First-principles data

Crystal; Symmetry; System; Functional; Calculated bandgap energy [eV]; observed
Br2 Cl3 K5(100); C2/m; t_film = 19.9 Å; HSE06@PBE; 5.1; -
Pb1 Se2 Ta1(11-20); P-6m2; t_film = 8.5 Å; DFT (PBE); 0.0; bulk Pb1 Se2 Ta1 (P-6m2): band gap 0 eV (a metal, no gap)
Al1 Ga1 N4 Sc1 Y1; P2/m; -; DFT (PBE); 0.7; -
Ge1 Ru2 Si1; -; (100) thin film, slab thickness of about 10 Å; HSEsol; 0.0; -